Within DFT (r2SCAN), InScYN$_3$ [C2/m] (pressure: 8 GPa) is found to have an average volume per atom of 12.5 Å³/atom.
Within PET-MAD-S 1.6 (machine-learned potential), LiI [Fm-3m] is found to have an average volume per atom of 26.8 Å³/atom. Experimentally, it has a volume of 27.00 Å³/atom (diffraction).